[PBEsol+D3] defect chalcopyrite cadmium thiogallate (I-4, #82), substitutional P impurity at the S site, 1 in 20: total spin magnetic moment of the cell = 1 Bohr magnetons, largest single-site spin moment (m_max) = 0.692 Bohr magnetons
[DFT (PBE)] Cu2InGaO4 (P-3m1), neutral Cu vacancy, 32-atom cell: mean outward NN displacement Δr around the defect = 0.066 angstrom, maximum displacement of a host atom from its unrelaxed position = 0.087 angstrom
[DFT (LDA)] Sb4Se3Te3 (Cm), sheet, 1 layer (remark: doubtful): IP = 5.7 eV
[DFT (r2SCAN)] silver subfluoride (Ag2F) (P-3m1), neutral Ag vacancy, 27-atom cell: electronic density of states near the Fermi level (within about 0.4 eV) = 0.105 states/eV per atom
[DFT (PBE)] NiSi (Pmmn), (010) surface, 14.7 Å film: electronic density of states near the Fermi level (within about 0.2 eV) = 0.329 states/eV per atom
[PET-OMat-S (machine-learned potential)] ordered Ga0.8Al0.2P (Imm2, #44): heat of formation = -0.5 eV atom⁻¹
[hybrid DFT (HSE06)] (110)-oriented antifluorite potassium oxide surface, 9.0 Å film: electron affinity (EA) = 1.2 eV
[DFT (PBEsol)] V (Im-3m): electronic density of states near the Fermi level (within about 0.4 eV) = 1.573 states/eV per atom, Drude ħω_p (rms average over x, y and z) = 8.438 eV, ρ × λ (directional average) = 3.359 10⁻¹⁶ Ω m² [lab value: plasma energy = 5.16 eV (Drude fit by eye to infrared optical constants)]
[SevenNet-l3i5 (machine-learned potential)] Ge2C3 (R3m, #160) (remark: doubtful: it includes the strain energy of another functional's geometry): heat of formation = 0.9 eV atom⁻¹
[DFT (PBEsol)] ordered InP0.5Sb0.5, film, in (11-20) orientation,, about 9 Å thick ({110} on the underlying cubic axes): electron affinity (EA) = 3.9 eV
[r2SCAN+D4] Bi2InSb3Te9 (Cm, #8), two-dimensional (2D) nanosheet, 2 layers (remark: doubtful): electron affinity (EA) = 4.8 eV
[DFT (PBEsol)] W2MoCrN4 (P-3m1, #164) (remark: doubtful): electronic density of states near the Fermi level (within about 0.4 eV) = 0.484 states/eV per atom
[PBE+D3(BJ)] Sb3Ga3Se6TeS2, sheet (remark: doubtful): IP = 4.9 eV
[PBE+D3(BJ)] Cd3HgZnTe5 (Cm), (010) surface, 4.5 Å film: electron affinity (EA) = 3.3 eV
[hybrid DFT (HSE06)] HfSSe, two-dimensional (2D) nanosheet (remark: doubtful): IP = 6.4 eV
[MACE-MPA-0 (machine-learned potential)] PtCuAl3 (P3m1, #156), neutral antisite Al on the Cu sublattice, 30-atom cell, from the pure elements: formation energy = 1.1 eV
[SevenNet-0 (machine-learned potential)] Cs2PtCl6 (cesium hexachloroplatinate) (Fm-3m, #225), neutral Cs monovacancy, 36-atom cell, from the pure elements: formation energy = 4.3 eV
[DFT (LDA)] RbLi2CaSe4 (Cm, #8), neutral Rb monovacancy, 32-atom cell: mean outward NN displacement Δr around the defect = -0.003 angstrom, maximum displacement of a host atom from its unrelaxed position = 0.042 angstrom
[hybrid DFT (HSE06)] K5NaMnCl8 (Immm, #71) (remark: doubtful: it includes the strain energy of another functional's geometry): alloy formation enthalpy from the Fm-3m parent compounds Na6MnCl8 and K6MnCl8 = 11.34 meV/atom
[DFT (r2SCAN)] (110)-oriented TaTiAl8 surface (P2/m, #10), 5.1 Å film (remark: doubtful): electronic density of states near the Fermi level (within about 0.2 eV) = 0.611 states/eV per atom
[PBE0@PBE] chalcopyrite AgGaS2 (I-42d), (110) surface, 6.1 Å film: electron affinity (EA) = 3.4 eV
[PET-OMAD-S (machine-learned potential)] Nb2CN (Pmmn, #59): cell volume per atom = 11 Å³ per atom
[hybrid DFT (HSE06)] (010)-oriented β-platinum(II) iodide surface (P2_1/c, #14), 17.0 Å film: IP = 6.1 eV
[DFT (PBEsol)] RbSbF6 (rubidium hexafluoroantimonate) (R-3, #148), (11-20) surface plane, 7.7 Å film: surface energy per unit area = 0.1 J/m^2
[HSE06@PBE] (10-10)-oriented LiCaP surface (P-62m, #189), 12.0 Å film: calculated band gap = 1.6 eV
[PBEsol+D3] BaS2 (Cmmm), (100) surface, 8.6 Å film: electron affinity (EA) = 2.4 eV
[DFT (LDA)] (11-20)-oriented Na2PtC2 surface (P-3m1, #164), 6.8 Å film (remark: doubtful): work function φ = 3.9 eV
[DFT (PBE)] ordered Hf0.75Zr0.25O2 (I-42m, #121): density = 9.238 g/cm^3, length of lattice vector a = 5.087 angstrom, c = 10.48 angstrom, mean Zr–neighbor distance (4 nearest neighbors) = 2.080 angstrom, mean Hf–neighbor distance (4 nearest neighbors) = 2.063 angstrom
[DFT (r2SCAN)] TaNbAsP (Imm2, #44): length of lattice vector a = 3.365 angstrom, b-axis lattice constant = 3.413 angstrom, c = 11.59 angstrom
[DFT (PBE)] TaW2MoN4 (P3m1, #156): lowest zone-centre optic mode frequency (negative when imaginary) = 80.65 cm-1
[DFT (r2SCAN)] Nb2CSb MAX phase (P63/mmc), (11-20) surface, 6.6 Å film: mean NN distance = 2.311 angstrom, film thickness measured between the outermost atomic centers = 5.788 angstrom, smallest interatomic separation = 2.119 angstrom
[SCAN] zinc-blende boron phosphide (F-43m, #216), neutral B monovacancy, 54-atom cell, P-rich (remark: doubtful: it includes the strain energy of another functional's geometry): formation energy = 3.2 eV